At the rVV10 level, Pb2TeBr2 in R-3m shows an elastic stiffness c13 of 18.03 GPa, an elastic stiffness c33 of 27.61 GPa, an elastic stiffness c44 of 14.05 GPa and a Poisson's ratio (Voigt–Reuss–Hill average) of 0.294.
According to HSE06, Si₄GeSn₃ in Pmm2 (-0.8% (010) biaxial strain) has a theoretical direct gap Eg,dir of 0.474 eV, a strain energy Es of 1.608 meV/atom and a half-trace of the in-plane stress tensor (compression negative) of -1.287 GPa.
According to PBEsol, InGa₆P₇ in R3m (remark: without LO-TO splitting) has a highest optical phonon frequency at Γ of 385 cm⁻¹.
According to DD-RSH-CAM, LuCuOS in R3̄m has a theoretical bandgap of 3.29 eV.
At the r2SCAN+rVV10 level, Cd₂Zr₃O₈ in C2/m (uniaxially strained by -2.4% along [001]) shows a theoretical direct gap Eg,dir of 3.980 eV.
At the GFN1-xTB (tight binding) level, SiGe₉ in I4̄m2 (uniaxially strained by -0.8% along [110]) shows a frequency of the lowest Γ-point optical mode (negative values denote imaginary frequencies) of 49.74 cm⁻¹.
As measured, ScVO4 (I41/amd) at ambient pressure has an optical gap of 3.49 eV (77 K, lowest band of the luminescence excitation spectrum). According to HISS, zircon-type ScVO4 in I41/amd (at 6 GPa) has a theoretical bandgap of 5.11 eV.
According to LDA, ZrGe2O6 in P-31m has an elastic stiffness c33 of 323.8 GPa, an elastic stiffness c44 of 155.3 GPa, a Poisson's ratio (Voigt–Reuss–Hill average) of 0.281, an isotropic aggregate VP of 8.286 km s⁻¹, a transverse elastic wave velocity in the polycrystal of 4.572 km s⁻¹ and a θD from elastic constants of 699.1 K.
At the HSE06 level, Pd₂P₄S₁₁O in P2 (remark: doubtful: the cell and its end members may not have kept one structure) shows a mixing enthalpy with respect to Pmna PdP₂O₆ and Pmna PdP₂S₆ of 16.86 meV/atom.
At the r2SCAN level, Ti₃Si₃Mo₂Ru₄ in I4/mmm shows a mass per unit volume of 8.295 g/cm³, an average nearest-neighbor distance ⟨dNN⟩ of 2.595 Å, a lattice parameter a of 4.216 Å, a lattice parameter c of 18.56 Å, an average distance between Ti and its 8 nearest neighbours of 2.616 Å and an average distance between Si and its 8 nearest neighbours of 2.615 Å.
At the PET-OMAD-S (machine-learned potential) level, InBNP in R3m (pressurized to 5 GPa) shows a volume of 13.3 A^3/atom.
At the mBEEF level, Mg3SSeTe in Cm shows a theoretical direct gap Eg,dir of 3.102 eV.
According to PET-OMat-S+D3(BJ) (machine-learned potential), InGa₅ScSb₇ in R3m has an E_f of -0.09 eV per atom.
At the HSE06 level, TiNbTa₄ in F4̄3m (in the unit cell of TiNbCr₄) (remark: without LO-TO splitting) shows a highest optical phonon frequency at Γ of 448 cm⁻¹.
At the HSE06 level, In₃Ga₅Sb₈ in I4̄m2 shows an E_f of -0.23 eV per atom.
At the RPA@r2SCAN level, N in P42/mnm shows a ΔE (vs. Immm phase) of -2.69 meV/atom.